{"compound": "rutile-type ZrO2", "space_group": "P42/mnm", "method": "HSE06@PBE", "calculated smallest direct gap [eV]": 5.580, "observed": "ZrO2 (monoclinic, P21/c): smallest direct gap = 5.3 eV (electron energy loss spectroscopy)"}